[MEAM (force field)] Li [#229], (001) biaxial strain, ε = -0.8%: mean atomic volume = 21.8 Å³/atom [experimental value: unstrained Li (Im-3m): volume = 21.61 Å³/atom (293 K, diffraction)]